* NbS2 (R-3m): DFT (LDA) (remark: without LO-TO splitting) top zone-centre optical mode 408 cm^-1; vs experiment: NbS2 (3-layer polytype, R3m): highest zone-centre phonon 450 cm⁻¹ (Raman spectroscopy)
* Sc2H2IBr3 (P3m1): DFT (LDA) directionally averaged hole effective mass (harmonic mean) 1.665 m_e, G_VRH 22.97 GPa, VRH Young's modulus 57.47 GPa, elastic tensor component C11 129.0 GPa, elastic tensor component C12 31.36 GPa
* NiSe (R-3m): optB86b-vdW V/N 17.7 A^3/atom; vs experiment: NiSe (P63/mmc): volume 15.55 Å³/atom (diffraction)
* RbClF2 (R-3m), constrained to the CsClF2 lattice: DFT-PBEsol (remark: without LO-TO splitting) top zone-centre optical mode 445 cm^-1
* MgIr3 (Imm2), (001) in-plane biaxial strain of -2.25%, no out-of-plane cell relaxation: HSEsol average DOS within approximately ±0.2 eV of the Fermi level 0.316 states/eV per atom, average electron speed at the Fermi level 7.783 10⁵ m/s, strain energy Es 33.63 meV per atom, mean in-plane stress (negative in compression) -18.30 GPa
* KNaZn2Sb2 (P-3m1): DFT-PBEsol directionally averaged hole effective mass (harmonic mean) 0.108 m_e, G_VRH 20.75 GPa, VRH Young's modulus 50.23 GPa, elastic tensor component C11 101.9 GPa, elastic tensor component C12 31.45 GPa
* Mg2Zr3Cu (P4/mmm): hybrid DFT (HSE06) computed band gap 0.00 eV
* ZrNb2WP4 (Pmm2), constrained to the TaNb2WP4 lattice: OFR2 average DOS within approximately ±0.2 eV of the Fermi level 0.346 states/eV per atom
* Sr2Ru4Si3Ge (Amm2): DFT (r2SCAN) V/N 18.6 A^3/atom
* HfCrC (P3m1): MACE-MPA-0 (machine-learned potential) G_VRH 75.60 GPa, VRH Young's modulus 197.2 GPa, elastic tensor component C11 298.2 GPa, elastic tensor component C12 99.75 GPa, elastic tensor component C13 111.6 GPa, elastic tensor component C33 269.8 GPa
* trigonal BaSi2 (P-3m1), -2.4% [11-20] uniaxial strain, lateral dimensions fixed: DFT (r2SCAN) average DOS within approximately ±0.2 eV of the Fermi level 0.290 states/eV per atom, average electron speed at the Fermi level 5.792 10⁵ m/s, intraband plasma frequency ωp (isotropic average) 3.510 eV, ⟨ρλ⟩ (orientational average) 27.23 10⁻¹⁶ Ω m², strain energy Es 5.782 meV per atom, uniaxial stress (+ tensile, − compressive) -3.192 GPa
* Sb2SSeTe (P2_1/m): rVV10 (remark: without LO-TO splitting) top zone-centre optical mode 239 cm^-1
* LaAgMgGa4 (P4/mmm): DFT-PBEsol (remark: without LO-TO splitting) top zone-centre optical mode 233 cm^-1
* NaGaSe2 (I-42d): r2SCAN+D3(BJ)-ATM static εr 8.5
* Zr2NbC3 (I4/mmm): DFT-PBEsol room-temperature resistivity 20.8 μΩ-cm
* FeRh2In (P4/mmm), P = 12 GPa: DFT-PBEsol average DOS within approximately ±0.2 eV of the Fermi level 0.839 states/eV per atom, average electron speed at the Fermi level 2.305 10⁵ m/s, spin polarization around the Fermi energy -73.63 %, maximum atom-resolved spin moment 3.171 Bohr magnetons
* In2S3 (R-3c), under biaxial strain of +1% in the (10-10) plane: hybrid DFT (HSE06) computed direct band gap 1.556 eV, strain energy Es 1.615 meV per atom, mean in-plane stress (negative in compression) 1.168 GPa; vs experiment: unstrained In2S3 (β, I41/amd): smallest direct gap 2.03 eV (300 K, optical)
* Ta5Pt (Cmmm): DFT (r2SCAN) average DOS within approximately ±0.2 eV of the Fermi level 0.644 states/eV per atom
* Sn6SiO8 (F-43m), strained +2.25% in shear between [110] and [001]: MS-PBEl computed band gap 1.72 eV
* Ge13C (I-4m2), +2% biaxial strain in the (001) plane: DFT (r2SCAN) strain along the (001) plane normal -1.412 %
* In2PAs (R3m): HSE03 computed direct band gap 0.581 eV
* In2GaTe3 (P-3m1), under biaxial strain of -1% in the (0001) plane: DFT-PBEsol average DOS within approximately ±0.2 eV of the Fermi level 0.382 states/eV per atom, intraband plasma frequency ωp (isotropic average) 6.140 eV, intraband plasma frequency ωp (E ∥ ab) 6.144 eV, ⟨ρλ⟩ (orientational average) 13.13 10⁻¹⁶ Ω m², ρλ perpendicular to the c-axis 13.05 10⁻¹⁶ Ω m², out-of-plane (c-axis) ρλ product 13.29 10⁻¹⁶ Ω m²
* rutile NbO2 (P42/mnm), on the lattice of MoO2: MS-PBEl average DOS within approximately ±0.2 eV of the Fermi level 0.794 states/eV per atom
* MnFe7 (Fm-3m): r2SCAN+rVV10 net spin moment 2.92 μB/atom
* LaPtZn (P-6m2): DFT (r2SCAN) average DOS within approximately ±0.2 eV of the Fermi level 0.620 states/eV per atom, average electron speed at the Fermi level 4.842 10⁵ m/s, intraband plasma frequency ωp (isotropic average) 4.662 eV, intraband plasma frequency ωp (E ∥ ab) 4.901 eV, free-carrier plasma energy in the c direction 4.144 eV, ⟨ρλ⟩ (orientational average) 13.27 10⁻¹⁶ Ω m²
* InAlO3 (R3m): SevenNet-0+D3(BJ) (machine-learned potential) bulk elastic modulus 187 GPa
* KTlPb2Cl6 (R3), under biaxial strain of +2% in the (10-10) plane: DFT-PBEsol static εr 18.2
* KCuO (Cmcm): HSE03 bulk elastic modulus 27 GPa
* antiperovskite La3AlN (Pm-3m): PET-OMAD-S (machine-learned potential) aggregate compressional wave velocity VP 4.236 km s⁻¹, transverse elastic wave velocity in the polycrystal 2.275 km s⁻¹, ΘD (elastic) 255.2 K
* GaAlNSb (R3m): DFT (r2SCAN) heat of formation -0.29 eV atom⁻¹
* wurtzite ZnS (P6_3mc): SCAN0 computed band gap 4.43 eV; vs experiment: band gap 3.91 eV (2H, 2 K, gap at Gamma)
* Cd2SnSiP4 (I-4), under biaxial strain of -2.4% in the (110) plane: mBEEF strain energy Es 12.67 meV per atom, mean in-plane stress (negative in compression) -3.462 GPa